DFT results

tetragonal ytterbium orthovanadate (YbVO₄) (#141) / r2SCAN+D4 / spin moment of Yb: 0.96 μB
triclinic NaYbP₂S₆ (#2) / r2SCAN+rVV10 / spin moment of Yb: 0.69 μB
hexagonal YbAgGe (#189) / GGA-PBEsol / spin moment of Yb: 0.00 μB; vs experiment: ordered moment = 1.62 μB (for Yb, neutron diffraction)
YbP (Fm-3m) / RPBE / spin moment of Yb: 0.00 μB; vs experiment: ordered moment = 0.79 μB (for Yb)